Calculated properties

According to PBEsol+SOC, ScAu$_{5}$ (F$\bar{4}$3m) (at the lattice parameters of YAu$_{5}$) has a DOS within ~0.2 eV of E$_{F}$ of 0.579 states/eV per atom.
At the DFT (LDA) level, InAlSb$_{2}$ (R3m) (-0.75% biaxial strain parallel to (0001)) shows a strain energy per atom of 1.177 meV atom⁻¹ and an average of the two in-plane principal stresses (tension taken as positive) of -0.826 GPa.
According to r2SCAN+D3(BJ), Ca$_{2}$SCl$_{2}$ (R$\bar{3}$m) has a cell volume per atom of 25.5 A^3/atom.
At the DFT (LDA) level, Ti$_{3}$Co$_{2}$Ir$_{3}$ (P$\bar{6}$2m) (remark: doubtful) shows a DOS within ~0.2 eV of E$_{F}$ of 0.939 states/eV per atom.
At the DFT-PBEsol level, RbAlAsH (P3m1) shows a bulk modulus B$_{0}$ of 35 GPa.
According to DFT-PBEsol, NiSi2 (Fm-3m) (+3.6% biaxial strain in the (111) plane) has a DOS within ~0.2 eV of E$_{F}$ of 0.329 states/eV per atom, a mean Fermi velocity ⟨v$_{F}$⟩ of 6.499 10⁵ m/s, a ħω_p (directional average) of 5.853 eV, an in-plane Drude plasma frequency of 6.050 eV, an unscreened plasma frequency along c of 5.438 eV and a direction-averaged resistivity scaling figure of merit (ρ$_{0λ}$) of 11.54 10⁻¹⁶ Ω m². As measured, unstrained NiSi2 (Fm-3m) has a plasma energy of 4.6 eV (Drude fit to optical constants). As measured, unstrained NiSi2 (Fm-3m) has a plasma energy of 4.6 eV.
According to r2SCAN0, GdTaO$_{4}$ (P2/c) ((001) in-plane biaxial strain of +2%, no out-of-plane cell relaxation) has a largest atomic spin magnetic moment of 6.963 μ_B, a strain energy per atom of 10.72 meV atom⁻¹ and an average of the two in-plane principal stresses (tension taken as positive) of 6.477 GPa.
According to vdW-DF2, K2CdBr4 (C2/m) has a cell volume per atom of 33.8 A^3/atom.